Simulation summary

tetragonal In1 La5 Te4 (space group No. 87), neutral indium interstitial (In(i)), 30-atom simulation cell by r2SCAN+D4 → density of states N(E) averaged over approximately EF ± 0.4 eV 0.519 states/eV per atom
YSi2 (space group P6/mmm), (10-11) surface, 7.8 Å film by GGA-PBEsol → surface formation energy 0.7 J/m2
tetragonal ThNI (thorium nitride iodide) (space group No. 129), nanosheet, 2 monolayers by r2SCAN+D3(BJ) → valence band maximum below the vacuum level 6.2 eV
trigonal C4 Si2 Ta3 Ti3 (space group No. 164), neutral silicon vacancy (V(Si)), 48-atom cell, chemical potentials of the pure elements by HSE (remark: doubtful: it includes the strain energy of another functional's geometry) → ΔEf 1.9 eV
monoclinic As4 Mo1 P4 Ta3 (space group No. 8), neutral tantalum vacancy (V(Ta)) (next to 5 As, 3 P and 3 Ta), 36-atom cell, chemical potentials of the pure elements by optB88-vdW (remark: doubtful: it includes the strain energy of another functional's geometry) → ΔEf 4.1 eV
orthorhombic Mo1 Re1 S8 W2 (space group No. 44) by rVV10 → density of states N(E) averaged over approximately EF ± 0.4 eV 0.261 states/eV per atom
rhombohedral Pt1 S6 Sn1 Ti1 (space group No. 146), nanosheet, 1-layer-thick film by r2SCAN+D3(BJ) → formation energy -0.8 eV/atom
tetragonal Ag1 Ca4 Mg1 (space group No. 123), indium-for-magnesium substitution (In(Mg)), In doping level: 11.1% by rev-vdW-DF2 → density of states N(E) averaged over approximately EF ± 0.4 eV 0.874 states/eV per atom
orthorhombic Ba1 Cu2 P4 (space group No. 70), arsenic-for-phosphorus substitution (As(P)), 1 out of 24 by r²SCAN → density of states N(E) averaged over approximately EF ± 0.4 eV 0.151 states/eV per atom
tetragonal As1 P1 U1 (space group No. 129), (100) face, 3.8 Å slab by GGA-PBEsol → mean nearest-neighbour (NN) spacing 2.661 Å, film thickness measured between the outermost atomic centers 2.505 Å, shortest nearest-neighbor distance 2.624 Å
Al1 Ga3 Zr3, thin (100)-oriented layer, about 10 Å thick, orientation given in the ordered crystal's axes, with cadmium in place of the outermost aluminum by r²SCAN → calculated band gap 0.0 eV
epsilon-molybdic oxide, magnesium-for-molybdenum substitution (Mg(Mo)), 1 out of 8 by r²SCAN → total magnetic moment per cell 2 Bohr magnetons, highest spin magnetic moment among all atomic sites 0.710 Bohr magnetons
orthorhombic Mo3 Ti1 (space group No. 71) by r²SCAN → formation energy -0.1 eV/atom
SrNbIr2Al (space group I-4m2), Zr substituting for Nb, 1 in 5 by r²SCAN → density of states N(E) averaged over approximately EF ± 0.4 eV 0.716 states/eV per atom
TiNbMo4 (space group Cmmm) by GGA-PBEsol → lowest zone-centre optic mode frequency (negative when imaginary) 192.0 cm⁻¹
tetragonal Cu2 Ge1 Pd1 Se4 (space group No. 121) by PBEsol+DMFT → largest local d moment surviving at long times in the paramagnet 0.180 Bohr magnetons, max. d-shell μ_inst 0.852 Bohr magnetons
rhombohedral Cu1 In1 O6 Si2 (space group No. 146), silver-for-copper substitution (Ag(Cu)), 1 out of 4 by HSE (remark: doubtful: it includes the strain energy of another functional's geometry) → ΔE_sub 1.0 eV
SrZn2F6 (space group P-31m) by GGA-PBEsol → average volume per atom 14 Å3/atom
trigonal Au1 In1 Sb1 (space group No. 156), neutral gold vacancy (V(Au)), 27-atom cell, chemical potentials of the pure elements by DFT-LDA (remark: doubtful: it includes the strain energy of another functional's geometry) → ΔEf 0.4 eV
Eu3GaO6 (space group Cmc21) by r²SCAN → highest spin magnetic moment among all atomic sites 5.893 Bohr magnetons
tetragonal Al3 Cu2 Rh1 (space group No. 123), germanium-for-aluminum substitution (Ge(Al)) (next to 6 Al, 4 Cu and 4 Rh), 1 out of 12 by SevenNet-l3i5 (machine-learned potential) → ΔE_sub 1.1 eV
trigonal Ga1 I1 Y1 (space group No. 164), nanosheet, 1-layer-thick film by r2SCAN+D3(BJ) → work function φ 4.1 eV
monoclinic Se8 Sn2 Ta1 V1 (space group No. 10) by HSE06+D3(BJ) → net magnetic moment μ 0.1 μ_B/atom
orthorhombic Bi1 Li1 Sr1 (space group No. 62) by B3LYP → calculated largest Eg near the Fermi energy 1.629 eV, calculated HOMO-LUMO gap 1.629 eV
orthorhombic Br1 S6 Sc6 Te5 (space group No. 44), pair arrangement: intermediate by HSE (remark: doubtful: it includes the strain energy of another functional's geometry) → pair binding energy (negative = bound) -0.021 eV
hexagonal Cu2 Yb1 (space group No. 194), gold-for-copper substitution (Au(Cu)) (site 2 of 2), Au doping level: 12.5% by GGA-PBEsol (remark: doubtful: the average over energy may be far from the value at the Fermi level itself, and can even change the other way) → density of states N(E) averaged over approximately EF ± 0.4 eV 2.967 states/eV per atom
Fe2 Ru2 V3, thin (0001)-oriented layer, thickness: approx. 12 Å, indexing: ordered cell by GGA-PBEsol (remark: doubtful) → density of states N(E) averaged over approximately EF ± 0.2 eV 1.064 states/eV per atom, spin polarization around the Fermi energy -18.11 %, highest spin magnetic moment among all atomic sites 1.954 Bohr magnetons
tetragonal As1 Cl1 Nb1 O5 Rb1 (space group No. 129), neutral chlorine vacancy (V(Cl)), 36-atom simulation cell by HSE → calculated largest Eg near the Fermi energy 3.763 eV, calculated HOMO-LUMO gap 1.156 eV, total magnetic moment per cell 1 Bohr magnetons, highest spin magnetic moment among all atomic sites 0.426 Bohr magnetons
hexagonal BaO (baria) (space group No. 194), (10-10) face, 7.8 Å slab by r²SCAN → surface formation energy 0.5 J/m2
orthorhombic CaTiO3 (space group Pnma) by AM05 → calculated largest Eg near the Fermi energy 2.409 eV, calculated HOMO-LUMO gap 2.409 eV [measured: band gap 3.4 eV (single crystal)]
rhombohedral Al2 C3 Ti5 (space group No. 166) by r²SCAN → a 3.064 Å, unit cell dimension c 48.52 Å [measured: a = 3.064, c = 48.23 Å (powder, X-ray diffraction)]
Ti3SnO8 (space group P2), Cl substituting for O (site 2 of 4), 1 in 32 by r2SCAN+D3(BJ)-ATM (remark: doubtful: it includes the strain energy of another functional's geometry) → ΔE_sub 3.6 eV